Computed values

crystal	space group	system	theory	remark	result	expt.
monoclinic sodium iron oxide (NaFeO₂)	No. 12	(100) biaxial strain, ε = +0.8%	r2SCAN meta-GGA	-	magnetic moment 0.0 μ_B/atom	unstrained NaFeO2 (R-3m): saturation moment per atom = 1.25 μB (in a saturating field, pulsed-field magnetization to 25 T)
ZrSnO4	P-3m1	-	PBE+D3(BJ)	-	density 5.488 g/cm³; average distance from each atom to its closest neighbor 2.111 angstrom; cell parameter a 3.234 angstrom; c lattice constant 9.151 angstrom; mean distance between the tin site and the 6 closest atoms 2.116 angstrom	-
monoclinic In₂Si₂O₇	No. 12	-	AM05	doubtful	reciprocal of the direction-averaged inverse hole effective mass 2.091 m₀	-
orthorhombic silver cobalt vanadium oxide (AgCoVO₄)	No. 62	-	PBE+U	-	magnetic moment 0.4 μ_B/atom	-
Bi2As2SeTe2S3	-	sheet, on the lattice of Bi2Sb2SeTe2S3	DFT (PBE)	-	average distance from each atom to its closest neighbor 2.647 angstrom; thickness excluding van der Waals radii 7.235 angstrom; average As-site bond length (first coordination sphere) 2.749 angstrom	-
Cu	Fm-3m	-	DFT (PBEsol)	-	DOS near EF (about ±0.2 eV) 0.296 states/eV per atom; avg. Fermi velocity vF 10.98 10⁵ m/s; shear modulus (VRH average) 58.92 GPa; E_VRH 158.1 GPa; elastic modulus C11 206.1 GPa; elastic modulus C12 146.0 GPa	shear modulus = 48.3 GPa (fcc), Young's modulus = 129.8 GPa (298 K, OFHC grade), C11 = 168.4 GPa (single crystal, 300 K, adiabatic), C12 = 121.4 GPa (single crystal, 300 K)
tetragonal ordered Cs₀.₂₅Rb₀.₇₅I₀.₅Br₀.₅	No. 139	-	DFT (PBE)	-	formation enthalpy -1.7 eV per atom	-
trigonal ordered Sc₀.₅In₀.₅N	No. 156	(0001) biaxial strain, ε = +1.5%	DFT (PBEsol)	-	cell parameter a 3.589 angstrom; c lattice constant 5.337 angstrom; density 5.238 g/cm³; average distance from each atom to its closest neighbor 2.118 angstrom; shortest N–X distance (X in the first shell) 2.098 angstrom; maximum distance from N to its first-shell neighbors 2.186 angstrom	-
rhombohedral Fe₂Cd₃As₃P₇	No. 160	-	DFT (PBE)	-	volume per atom 21 Å³/atom	-
rhombohedral yttrium aluminum nitride (Y₂Al₅N₇)	No. 166	-	DFT (PBEsol)	-	density 4.881 g/cm³; average distance from each atom to its closest neighbor 2.121 angstrom; cell parameter a 3.049 angstrom; c lattice constant 52.08 angstrom; mean distance between the aluminum site and the 6 closest atoms 2.097 angstrom	-
trigonal ordered ZnS₀.₅Se₀.₅	No. 156	-	r2SCAN meta-GGA	-	formation enthalpy -0.9 eV per atom	-
orthorhombic ordered Hf₀.₇₅Ti₀.₂₅O₂	No. 38	-	r2SCAN meta-GGA	-	calculated minimum direct band gap 3.315 eV	-